## MoSTe, sheet, +2% uniaxial strain along a shortest lattice vector
DFT (PBE) results
computed minimum direct band gap: 1.331 eV

## monoclinic GaAlO3 (Cm, No. 8), +1% biaxial strain in the (001) plane, other dimensions held
HSE06@PBE results
computed minimum direct band gap: 4.674 eV
experiment: GaAlO3 (alloy, R-3c): band gap 6.45 eV (film, XPS energy-loss onset)

## monoclinic W3MoSe4Te3S (Pm, No. 6), +1.12% shear strain between [100] and [010]
hybrid DFT (HSE06) results
computed minimum direct band gap: 1.249 eV

## rhombohedral Cs2Zn3ZrF12 (R-3m, No. 166)
DFT (LDA) results
computed minimum direct band gap: 3.600 eV

## monoclinic GeSi2 (Cm, No. 8), +1.5% biaxial strain in the (001) plane, other dimensions held
HSE06@PBE results
computed minimum direct band gap: 1.166 eV

## rhombohedral Rh2S3 (R-3c, No. 167), at 1.5 GPa
HSE06@PBE results
computed minimum direct band gap: 1.332 eV
experiment: Rh2S3 (Pbcn) at ambient pressure: band gap 0.8 eV (300 K, thermal activation)

## GaSe, freestanding sheet
HSE06@PBE results
computed minimum direct band gap: 2.682 eV

## Cs2TlBiBr6 (Fm-3m), +1.5% biaxial strain in the (001) plane
revPBE+D3(BJ) results
computed minimum direct band gap: 1.904 eV

## rutile MgF2 (P42/mnm, No. 136)
PBE0@PBE results
computed minimum direct band gap: 9.869 eV
experiment: band gap 12.4 eV (reflectance)

## half-Heusler ScPtSb (F-43m, No. 216)
GW (G0W0@PBEsol) results
computed minimum direct band gap: 0.920 eV

## Zn2As2O7 (C2/m)
PBE0@PBE results
computed minimum direct band gap: 4.724 eV

## trigonal InGaAlAs3 (P3m1, No. 156), on the lattice of InGaAlSb3
PBE0 results
remark: doubtful: the run may have ended in a false, metastable or unconverged electronic or spin state
computed minimum direct band gap: 0.654 eV

## Bi2S3 (R-3m), -0.75% biaxial strain in the (0001) plane
optB88-vdW results
computed minimum direct band gap: 0.593 eV
experiment: Bi2S3 (Pnma): smallest direct gap 1.7 eV (electrodeposited film)

## ilmenite-type ZnGeO3
HSE06@PBE results
computed minimum direct band gap: 4.070 eV

## trigonal ScAl3N4 (P3m1, No. 156)
GW (G0W0@PBE) results
computed minimum direct band gap: 4.462 eV

## trigonal InGa3Se2S2 (P3m1, No. 156)
GW (G0W0@PBE) results
computed minimum direct band gap: 1.832 eV

## orthorhombic BaPbPI (Pmm2, No. 25), at 1.5 GPa
hybrid DFT (HSE06) results
computed minimum direct band gap: 1.214 eV

## Al3P2As (P3m1), +6.75% shear strain between [1-100] and [11-20]
GW (G0W0@LDA) results
computed minimum direct band gap: 2.592 eV

## tetragonal SnSiC2 (P-4m2, No. 115), +0.5% biaxial strain in the (100) plane
MS2 results
computed minimum direct band gap: 2.171 eV

## orthorhombic Mg3Zn5Te8 (Pmm2, No. 25), Pmm2 order with 25% unlike pairs
HSE06@PBE results
computed minimum direct band gap: 2.303 eV

## AlN, +1.2% uniaxial strain along [0001]
HSE06@PBE results
computed minimum direct band gap: 5.537 eV
experiment: unstrained AlN (2H, P63mc): band gap 6.2 eV (300 K)

## CuAu-ordered Ga2PAs (P-4m2, No. 115), +1% biaxial strain in the (100) plane
DFT (PBEsol) results
computed minimum direct band gap: 0.852 eV
experiment: GaP0.5As0.5 (alloy, F-43m): smallest direct gap 2.04 eV (polycrystal, 1e+17 carriers per cm³, 300 K, electroreflectance)

## tetragonal Sr2ZnN2 (I4/mmm, No. 139), -1% biaxial strain in the (001) plane
DFT (PBE) results
computed minimum direct band gap: 0.832 eV

## rhombohedral Al2AsSb (R3m, No. 160), +1% uniaxial strain along [11-20]
PBE0 results
computed minimum direct band gap: 1.660 eV